- orthorhombic nickel germanide, biaxial ε∥ = +1.6%, (010) plane: PBEsol volume 13 Å³/atom; vs experimental value: unstrained NiGe (Pnma): volume = 13.40 Å³/atom (diffraction)
- NbW5Ta2 [I4/mmm]: HSE06 lowest optical phonon at the zone centre (negative if imaginary) 148.1 cm⁻¹
- TlGaAl3As5 [Imm2]: r2SCAN+rVV10 calculated smallest direct gap 0.978 eV
- strontium silver selenide (SrAg2Se2) [P-3m1]: BLYP (remark: without LO-TO splitting) highest zone-center phonon frequency 143 cm-1